GGA-PBE run on full-Heusler Co₂SiTi finished: E_form = -0.67 eV atom⁻¹ [experimental value: formation enthalpy = -245.6 kJ/mol, or -0.6364 eV/atom (powder, 298 K, high-temperature direct synthesis calorimetry)]